r2SCAN meta-GGA run on Na1 O2 Rb1 Zn1 (I4mm, No. 107) finished: mean atomic volume = 19.7 Å3/atom
AM05 run on K1 N3 (R-3m, No. 166) finished: mean atomic volume = 21.3 Å3/atom [experiment: K1 N3 (I4/mcm): volume = 16.62 Å³/atom (diffraction)]
optB88-vdW run on Ga2 Ir1 Sc1 (Cmcm, No. 63), ε_[010] = +3%, uniaxial finished: density of states within about 0.2 eV of the Fermi energy = 0.639 states/eV per atom
SG4 run on Al3 Ga2 N5 (R3m, No. 160) finished: formation energy = -1.03 eV per atom
HISS run on Ba4Ge2SeS7 (P1) finished: calculated bandgap = 3.76 eV
PBEsol+U run on Cd1 Hg1 Mg1 Se4 Zn1 (I-4, No. 82) (remark: doubtful: it includes the strain energy of another functional's geometry) finished: formation energy referenced to the I-42m phases of Mg2CdHgSe4 and Zn2CdHgSe4 = 0.274 meV/atom
r2SCAN+SOC run on Cd1 S3 Se1 Zn3 (Amm2, No. 38) finished: formation energy = -0.88 eV per atom
DFT (PBEsol) run on Ba2 O6 Sn1 Ta1 (P4/mmm, No. 123), ε_[110] = -1.5%, uniaxial finished: calculated bandgap = 0.00 eV
BEEF-vdW run on I2 Li1 Rb1 (Cmcm, No. 63) finished: mean atomic volume = 42.0 Å3/atom
r2SCAN+D3(BJ) run on Hf1 S6 Ti1 Zr1 (P3m1, No. 156) (remark: doubtful) finished: me* = 1.03 m_0
DFT (PBEsol) run on B3 P2 Sb1 (Imm2, No. 44), at a pressure of 6 GPa finished: mean atomic volume = 12.9 Å3/atom
PBEsol+DMFT run on Pt1 Si2 Ti2 (Immm, No. 71) finished: maximum dynamically screened moment of a d shell in the paramagnetic state = 0.151 μ_B, highest instantaneous on-site magnetic moment of the d electrons = 1.646 μ_B, quasiparticle mass renormalization = 1.154
HSE06 hybrid DFT run on Ca3PN3 (P4/mmm), on the lattice of Ca3BN3 (remark: without LO-TO splitting) finished: highest Γ-point phonon frequency = 1187 1/cm
LDA (VWN) run on Al1 Ir4 Ti5 (P4/mmm, No. 123) finished: density of states within about 0.2 eV of the Fermi energy = 1.073 states/eV per atom
DFT (PBEsol) run on zincblende CdO finished: average lattice thermal conductivity at 300 K = 14.65 W/m·K, isotropic average of the lattice thermal conductivity tensor at 300 K in the absence of isotopic disorder = 15.17 W/m·K
DFT (PBEsol) run on K1 Na3 O10 S4 (Pm, No. 6) finished: me* = 1.69 m_0